Simulation summary

Compound & Symmetry & Case & experiment & Functional & Remark & Result \\
\hline
La6Sb2Bi3As & C2 & - & - & r²SCAN & - & density 7.001 g/cc; mean nearest-neighbour distance 3.216 Å; unit-cell parameter a 8.029 Å; length of lattice vector b 13.90 Å; lattice constant c 8.021 Å; angle β between the conventional lattice vectors a and c 109.5 ° \\
LaCo$_{2}$Ga$_{2}$B & P4/mmm & +2.25% shear deformation between [100] and [001] & - & PET-OMat-S (machine-learned potential) & - & lowest q = 0 optical phonon frequency ν$_{opt}$ (minus sign if imaginary) 105.3 cm^-1 \\
Ga$_{3}$Al$_{3}$P$_{2}$Sb$_{4}$ & P3m1 & uniaxially strained by -1.5% along [11-20] & - & DFT-LDA & - & theoretical bandgap energy 0.0 eV \\
MoRh2Al3 & P4/mmm & - & - & r²SCAN & - & density 7.652 g/cc; mean nearest-neighbour distance 2.592 Å; unit-cell parameter a 2.943 Å; lattice constant c 9.587 Å; avg. NN distance at the Mo site (8 neighbors) 2.750 Å \\
sphalerite-type CdTe & - & +2.25% shear deformation between [110] and [001] & - & PET-OMAD-S (machine-learned potential) & - & ΔE vs. the undeformed cell 1.004 meV atom⁻¹; shearing stress 0.429 GPa \\
MgTe & F-43m & on the lattice of MnTe & unstrained MgTe (phase not stated): zone-centre TO phonon 235 cm⁻¹ (300 K, Raman spectroscopy) & rev-vdW-DF2 & without LO-TO splitting & highest optical phonon frequency at Γ 264 cm^-1 \\
Mn3AuN & Pm-3m & - & - & r²SCAN & not the ground state; without LO-TO splitting & highest optical phonon frequency at Γ 598 cm^-1 \\
Zr2AgZn & Pmm2 & - & - & r²SCAN & - & formation energy per atom -0.1 eV atom⁻¹ \\
Ba$_{4}$Bi$_{2}$O & I4mm & - & - & r²SCAN & without LO-TO splitting & highest optical phonon frequency at Γ 223 cm^-1 \\
Sc$_{2}$CdO$_{4}$ & R3m & lattice parameters set to Sc$_{2}$ZnO$_{4}$ values & - & HSE & - & mean nearest-neighbour distance 2.028 Å; avg. NN distance at the Cd site (4 neighbors) 2.118 Å \\
Ba$_{4}$S$_{3}$Se & Pm-3m & - & - & GGA-PBEsol & - & formation energy per atom -2.1 eV atom⁻¹ \\
titanite (CaTiSiO$_{5}$) & C2/c & - & volume 12.44 Å³/atom (diffraction) & GGA-PBEsol & - & V/N 11 Å3/atom \\
Mg2ZnCdO4 & I-4 & - & - & GGA-PBEsol & - & mean clamped-ion dielectric constant 4.156; isotropically averaged refractive index n(λ → ∞) 2.039 \\
Li$_{2}$Tl$_{2}$STe$_{3}$ & C2 & - & - & HSE & - & theoretical minimum direct band gap 1.287 eV; directional harmonic mean hole mass ⟨1/m$_{h}$*⟩⁻¹ 0.316 m_0 \\
Ge$_{2}$Si & P-3m1 & (0001) in-plane biaxial strain of -1.5% & - & GGA-PBEsol & - & ΔE vs. the undeformed cell 5.916 meV atom⁻¹; average in-plane stress (tensile positive) -2.973 GPa \\
Cd$_{2}$MnI$_{5}$Cl & Cm & uniaxially strained by -1.5% along [100] & - & r²SCAN+rVV10 & - & largest single-site spin moment (m$_{max}$) 4.515 Bohr magnetons; ΔE vs. the undeformed cell 0.935 meV atom⁻¹; tension-positive uniaxial stress -0.598 GPa \\
TiV$_{2}$C$_{2}$ & R-3m & - & - & GGA-PBEsol & - & ρ(300 K) 23 μΩ·cm \\
Cs$_{2}$CaCd$_{2}$Se$_{4}$ & C2/m & - & - & HLE17 & - & theoretical minimum direct band gap 2.355 eV \\
AlZr$_{2}$Au$_{3}$ & P4/mmm & - & - & EAM (force field) & - & c$_{44}$ 39.69 GPa; Poisson's ratio ν$_{H}$ in the Hill approximation 0.419 \\
K$_{3}$LuNb$_{2}$O$_{8}$ & P-3m1 & - & - & r²SCAN+D3(BJ)-ATM & - & lowest q = 0 optical phonon frequency ν$_{opt}$ (minus sign if imaginary) -25.94 cm^-1; mean clamped-ion dielectric constant 3.140; isotropically averaged refractive index n(λ → ∞) 1.772; birefringence Δn (n$_{e}$ − n$_{o}$) 0.035 \\
Pb3Si5 & Pmm2 & - & - & GGA-PBEsol & - & formation energy per atom 0.3 eV atom⁻¹ \\
Ta$_{2}$O$_{5}$ & C2/m & - & Ta2O5 (Amm2): band gap 4.0 eV (powder, diffuse reflectance) & HSE & - & theoretical minimum direct band gap 4.904 eV \\
wurtzite HgS & - & - & - & revPBE0 & doubtful: it includes the strain energy of another functional's geometry & total energy per atom referenced to the zinc-blende (B3) structure 1.27 meV atom⁻¹ \\
InGeSb$_{2}$ & R-3m & lattice parameters set to InSnSb$_{2}$ values & - & HISS & - & near-Fermi-level density of states (DOS, window half-width ≈ 0.2 eV) 0.490 states/eV per atom; mean magnitude of the group velocity on the Fermi surface 9.856 10⁵ m/s \\
Rb$_{3}$K$_{2}$AgBiSb & R3m & - & - & revPBE0 & - & polycrystalline shear modulus in the Voigt-Reuss-Hill approximation 6.19 GPa; Young's modulus (Voigt–Reuss–Hill average) 16.00 GPa; highest Gamma-point phonon wavenumber of the calculated cell 163.4 cm^-1; excess enthalpy over a mechanical mixture of R-3m Rb$_{3}$K$_{2}$AgSb$_{2}$ and R-3m Rb$_{3}$K$_{2}$AgBi$_{2}$ 0.775 meV atom⁻¹; Poisson's ratio ν$_{H}$ in the Hill approximation 0.293; polycrystalline longitudinal sound velocity 2.373 km/s \\
LiYS2 & I41/amd & +1.6% biaxial strain in the (001) plane & - & SevenNet-l3i5 (machine-learned potential) & - & V/N 21 Å3/atom \\
Zn$_{4}$SSe$_{2}$Te & Pmm2 & - & - & r²SCAN+D3(BJ)-ATM & - & static dielectric constant κ 10 \\
NbBrCl & P3m1 & - & - & r²SCAN+rVV10 & - & near-Fermi-level density of states (DOS, window half-width ≈ 0.2 eV) 0.437 states/eV per atom; mean magnitude of the group velocity on the Fermi surface 5.407 10⁵ m/s \\
1T-PdSe$_{2}$ & - & at 15 GPa & PdSe2 (Pbca) at ambient pressure: band gap 0.4 eV (powder, resistivity) & HSE & - & theoretical bandgap energy 0.0 eV \\
Mg$_{3}$ZnO$_{4}$ & Pmmm & - & - & HSE & - & theoretical minimum direct band gap 5.408 eV \\
CsNaCrCl$_{6}$ & P312 & lattice parameters set to CsNaMoCl$_{6}$ values & - & HSE12s & - & largest single-site spin moment (m$_{max}$) 2.965 Bohr magnetons \\
Ba$_{2}$V$_{3}$O$_{9}$ & P2$_{1}$ & under uniaxial strain of +2.25% in the [001] direction, other dimensions fixed & - & GGA-PBEsol & - & total magnetic moment per atom 0.1 Bohr magnetons per atom \\